First-principles data

1. alpha-trisilicon tetranitride, -1% (11-20) biaxial strain: HSE06@PBE calculated VBM–CBM gap 6.02 eV [lab value: unstrained Si3N4 (P31c): optical gap = 5.6 eV (powder, diffuse reflectance edge)]